DFT results

| Crystal | Symmetry | System | Functional | Remark | Result | measured |
|---|---|---|---|---|---|---|
| NaAsNBr | R3m | on the lattice of NaAsNCl | r2SCAN | - | hole effective mass (harmonic mean over directions) 0.631 m_e | - |
| orthorhombic tungsten molybdenum nitride (WMoN2) | Pmc21 | -2.4% (010) biaxial strain | rSCAN | - | density of electronic states g(E) within roughly 0.2 eV on either side of the Fermi level 0.346 states/eV per atom; strain energy 27.40 meV/atom; avg. in-plane stress (+ = tension) -18.43 GPa | - |
| germanium(II) selenide | - | nanosheet, in-plane strain: +1%, biaxial | LDA | - | IP 4.59 eV | - |
| monoclinic tantalum tin sulfide (TaSnS4) | P2/m | - | PBE+D3(BJ) | - | formation enthalpy -0.79 eV/atom | - |
| orthorhombic Mg-Sc-Ta compound Mg2ScTa | Pmm2 | - | PET-OMat-S (machine-learned potential) | - | G_VRH 29.44 GPa; VRH Young's modulus 77.40 GPa | - |
| trigonal gallium aluminum antimonide (Ga5AlSb6) | P3m1 | - | PBEsol | - | average volume per atom 28.7 Å3/atom | - |
| InAlP2 | P-4m2 | -1% uniaxial strain along [001] | r2SCAN+rVV10 | - | average volume per atom 22.7 Å3/atom | - |
| GePb3C4 | R3m | at 15 GPa | PBEsol | - | unit cell dimension a 3.085 Å; lattice parameter c 41.86 Å; density 10.71 g/cc; mean nearest-neighbor separation 2.027 Å; average distance from the Pb site to its first coordination shell 2.200 Å | - |
| orthorhombic Hg4PTe2Br | Pmm2 | - | PET-MAD-S 1.6 (machine-learned potential) | - | bulk modulus B 31 GPa | - |
| cubic SiC7 | P-43m | -1% (001) biaxial strain | PBE | - | static relative permittivity 7.1 | - |
| trigonal ReMoS2Se2 | P3m1 | - | WC | - | density of electronic states g(E) within roughly 0.4 eV on either side of the Fermi level 0.457 states/eV per atom; near-E_F spin polarization 6.35 %; largest atomic spin magnetic moment 0.266 μB | - |
| W3GeSi5 | Imm2 | -1.6% biaxial strain in the (001) plane | PBE | - | unit cell dimension a 3.197 Å; unit cell dimension b 9.602 Å; lattice parameter c 7.982 Å; density 10.36 g/cc; mean nearest-neighbor separation 2.596 Å; minimum first-shell distance around Ge 2.649 Å | - |
| trigonal beryllium mercury zinc sulfide (Be2Hg3Zn3S8) | P3m1 | - | PBE | - | hole effective mass (harmonic mean over directions) 0.424 m_e | - |
| tetragonal magnesium germanium diphosphide | I-42d | same cell size and shape as MgSiP2 | GLLB-SC | - | hole effective mass (harmonic mean over directions) 0.330 m_e | - |
| B-ditantalum pentoxide | C2/c | - | r2SCAN | - | hole effective mass (harmonic mean over directions) 3.899 m_e | - |
| trigonal V2W2Se3Te5 | P3m1 | ferromagnetic | rev-vdW-DF2 | - | density of electronic states g(E) within roughly 0.4 eV on either side of the Fermi level 0.396 states/eV per atom; near-E_F spin polarization -22.01 %; largest atomic spin magnetic moment 0.810 μB | - |
| wurtzite gallium monophosphide | - | - | PBE | - | density 4.004 g/cc; mean nearest-neighbor separation 2.382 Å; unit cell dimension a 3.883 Å; lattice parameter c 6.396 Å; average Ga-site bond length (4 nearest neighbors) 2.385 Å | GaP (P63mc): a = 3.839, c = 6.34 Å (nanostructure, powder X-ray diffraction); GaP (cubic -43m, F-43m): density = 4130 kg/m³ |
| zincblende indium monophosphide | F-43m | -4.5% (001) biaxial strain, out-of-plane dimension fixed | SevenNet-0 (machine-learned potential) | - | strain energy 47.88 meV/atom; avg. in-plane stress (+ = tension) -7.009 GPa | - |
| InAlSb2 | P3m1 | - | PBE | - | m_e* 0.13 m_e | - |
| tetragonal Ru-Ni-Cu-Al compound Ru2Ni2Cu3Al7 | P4mm | - | PBE | - | density of electronic states g(E) within roughly 0.4 eV on either side of the Fermi level 0.301 states/eV per atom | - |
| tetragonal Na-Al-Pb compound NaAlPb | P4/nmm | - | PBE | doubtful | density of electronic states g(E) within roughly 0.2 eV on either side of the Fermi level 0.206 states/eV per atom | - |
| tetragonal GaIn3As2Sb2 | P-4m2 | - | PET-OMAD-S (machine-learned potential) | - | formation enthalpy -0.14 eV/atom | - |
| GaAl2N3 | P3m1 | +0.5% biaxial strain in the (0001) plane | PBE | - | computed direct band gap 2.762 eV | GaAl2N3 (alloy, P63mc): band gap = 4.87 eV (film, optical transmittance and reflectance) |
| YTaO4 | I-4m2 | - | GW (G0W0@PBE) | - | computed direct band gap 4.506 eV | YTaO4 (C2/c): band gap = 5.0 eV (transmittance) |
| tetragonal Ti2Na2Sb2O | I4/mmm | -1.2% (001) biaxial strain | PBEsol | - | density of electronic states g(E) within roughly 0.2 eV on either side of the Fermi level 0.555 states/eV per atom; largest atomic spin magnetic moment 0.000 μB | - |
| rhombohedral TiVCN | R3m | - | PBEsol | - | unit cell dimension a 2.944 Å; lattice parameter c 14.49 Å; density 5.714 g/cc; mean nearest-neighbor separation 2.070 Å | - |
| tetragonal copper telluride (Cu3Te2) | P4mm | +1.5% (001) biaxial strain | PET-OMat-S (machine-learned potential) | - | average volume per atom 20.1 Å3/atom | - |
| tetragonal hafnium tin oxide (Hf3SnO8) | P-4m2 | - | PBE0 | - | computed direct band gap 4.632 eV | - |
| orthorhombic niobium chromium silicide (NbCr2Si6) | C222 | -1% (001) biaxial strain | PBEsol | - | density of electronic states g(E) within roughly 0.2 eV on either side of the Fermi level 0.450 states/eV per atom; strain energy 3.486 meV/atom; avg. in-plane stress (+ = tension) -4.435 GPa | - |
| HfNbNO3 | P21 | - | PBEsol | - | G_VRH 111.9 GPa; VRH Young's modulus 289.2 GPa; Poisson's ratio ν_H in the Hill approximation 0.292; polycrystalline longitudinal sound velocity 6.733 km s⁻¹; transverse sound velocity v_t of the polycrystalline aggregate 3.651 km s⁻¹ | - |
| CdZnO2 | P-4m2 | -0.75% uniaxial strain along [100] | PBEsol | - | average volume per atom 13.9 Å3/atom | - |
| trigonal VWSeTe3 | P3m1 | same cell size and shape as WMoSeTe3 | LDA | - | net magnetization 0.11 μB/atom | - |